DFT results

Calculations on the Bi₃TaO₇ (001) surface (space group C222₁) with r2SCAN meta-GGA yield a surface energy per unit area of 0.6 J/m2.
Calculations on calcite-type FeBO₃ with r²SCAN+U+rVV10 yield a magnetic moment per atom of 0.0 μB per atom.
Calculations on a neutral missing oxygen atom in ilmenite-type TlSbO₃ (space group R-3) with r²SCAN+rVV10 yield a change in net spin moment caused by a single vacancy of 0.00 Bohr magnetons.
Calculations on SrIn₂O₄ (space group Fd-3m) with HSE06 hybrid DFT yield a calculated E_g (direct) of 3.30 eV and a calculated E_g^SOC of 3.30 eV. When SrIn2O4 (Pnma) is measured, the optical gap is 3.8 eV (from a Tauc plot, at an unstated temperature, by diffuse reflectance, on a powder).
Calculations on ScAu₂ (space group I4/mmm) with r2SCAN meta-GGA yield a mass density of 13.28 g/cc, a formation energy with respect to competing phases of -94 meV atom⁻¹, a cohesive energy per atom of 4.47 eV atom⁻¹ and a density of states at the Fermi level of 0.34 per eV per atom.
Calculations on the Sc₂RhIn (001) surface (space group P4/mmm) with the study of adsorption in HSE06 (starting from r²SCAN's structures) yield a DFT-HSE06 adsorption energy of atomic oxygen of -2.695 eV.
With r²SCAN, against HSE06's band edges, we obtain for an oxygen substitutional on sulfur in Li₃PaS₄ (space group P2/c) a defect emission peak energy of 2.07 eV and a classical carrier capture barrier ΔE_b of 2.03 eV.
With r²SCAN+rVV10, we obtain for antifluorite Mg₂Si a degree of elongation of the equilibrium particle shape of 1, a degree of flatness of the equilibrium particle shape of 1, a weighted surface energy of the Wulff shape of 0.77 J/m2, an energy of formation of a 5 nm nanocrystal of -0.058 eV atom⁻¹ and a sphericity of the Wulff shape of 0.846.
Calculations on AuInTe2 (space group I-42m) with r²SCAN+rVV10 yield an enthalpy of formation of -0.3 eV atom⁻¹.
With B3LYP, we obtain for Lu₇Bi₈AlO₃₂ (space group C2) a mass density of 8.80 g/cc.
Calculations on NaBi₅Ta₄O₁₈ (space group Cm) with HSE06 hybrid DFT yield a calculated VBM–CBM gap of 4.2 eV.
Calculations on ZrMn₂ (space group P6₃/mmc) with r2SCAN meta-GGA yield a lowest antisite pair formation energy of 1.65 eV.
Calculations on TmBi (space group Fm-3m) with r2SCAN meta-GGA yield a shear elastic modulus of 39 GPa and a Young modulus of 97 GPa.
With revTPSS, we obtain for Pd6Al5 (space group Immm) a mass density of 7.94 g/cc and a density of states at the Fermi level of 0.34 per eV per atom.
With r²SCAN+rVV10, we obtain for AlSiTe₃ (space group P-31m) an enthalpy of formation of -0.3 eV atom⁻¹.
With r2SCAN meta-GGA, we obtain for Sc₂RhSn₆ (space group Cmmm) a shear elastic modulus of 37 GPa and a Young modulus of 95 GPa.
With r2SCAN meta-GGA, we obtain for Zr₂BN (space group I4₁/amd) a mass density of 6.48 g/cc, a formation energy with respect to competing phases of 83 meV atom⁻¹, a cohesive energy per atom of 6.92 eV atom⁻¹ and a density of states at the Fermi level of 0.24 per eV per atom.
With r2SCAN meta-GGA, we obtain for Sr₂VO₄Cl (space group Pbcm) a r2SCAN high-frequency relative permittivity of 3.14.
Calculations on Ho₃Pt₄Al₄ (space group Immm) with r²SCAN+rVV10 yield a cell volume per atom of 18 Å3/atom.
Calculations on GeAs₂Te₄ (space group R-3m) with r2SCAN meta-GGA yield a shear elastic modulus of 17.9 GPa and a Young modulus of 43.9 GPa.
Calculations on TiGeTe₄ (space group P2/m) with r²SCAN+D4 yield an E_exfol of 16.9 meV Å⁻².
Calculations on Mg₂Pd₃Au (space group Cmmm) with r²SCAN+rVV10 yield a calculated VBM–CBM gap of 0.0 eV.
Calculations on CdGaSbS (space group Pca2₁) with r²SCAN+rVV10 yield a magnetic moment per atom of 0.0 μB per atom.
With r²SCAN+rVV10, we obtain for Ca₃₅RuN₁₂Te₁₈ (space group P1) (remark: the magnetic order is undecided) a largest atomic magnetic moment of 1.05 Bohr magnetons, a net magnetization of 0.01 T and an energy advantage of parallel spin alignment over the best alternative arrangement of 0.0 meV per magnetic atom.
With r²SCAN+rVV10, we obtain for Au₂GaAlSe₄ (space group I-4) a calculated VBM–CBM gap of 0.2 eV.
With r2SCAN meta-GGA, we obtain for the (21-30) surface of LuRu3B2 (space group P6/mmm) a surface energy per unit area of 2.4 J/m2.
With r2SCAN meta-GGA, we obtain for the (210) surface of Fe3CuN (space group Pm-3m) a surface energy per unit area of 1.9 J/m2.
Calculations on the (103) surface of CaPt2Al2 (space group I4/mmm) with the study of adsorption in HSE06 (starting from r²SCAN's structures) yield a DFT-HSE06 adsorption energy of atomic hydrogen of -0.356 eV, an E_ads of CO (HSE06) of -1.12 eV and a HSE06 adsorption energy difference E_ads(H) − E_ads(CO) of 0.77 eV.
With r²SCAN+rVV10, we obtain for RbSn₃As₃ (space group Pnma) an incompressibility of 24 GPa.
Calculations on ZnBeGe2N4 (space group I-4) with r²SCAN+rVV10 yield a cell volume per atom of 10 Å3/atom.
Calculations on BiBO₃ (space group P2₁/c) with r2SCAN meta-GGA yield an enthalpy of formation of -2.0 eV atom⁻¹.
With r2SCAN meta-GGA, we obtain for Mg2CdO3 (space group P-3m1) a cell volume per atom of 11 Å3/atom.